TPSS run on trigonal AlNiTlF6 (No. 149) (remark: doubtful: it includes the strain energy of another functional's geometry) finished: ΔE_f = -2.58 eV/atom
PBEsol run on PtIn2GeO6 (R3), +3.6% uniaxial strain along [0001] finished: strain energy = 4.706 meV per atom, σ (uniaxial, tension positive) = 3.749 GPa
LDA run on K2NiF4-type Ca2GeO4, +0.75% (001) biaxial strain finished: atomic volume = 11.5 Å3/atom [measured: unstrained Ca2GeO4 (Pnma): volume 14.46 Å³/atom (295 K, diffraction)]
r²SCAN+rVV10 run on rhombohedral SnSb2Te4 (No. 166), external pressure of 1.5 GPa finished: atomic volume = 31.4 Å3/atom [measured: SnSb2Te4 (R-3m) at ambient pressure: volume 31.94 Å³/atom (diffraction)]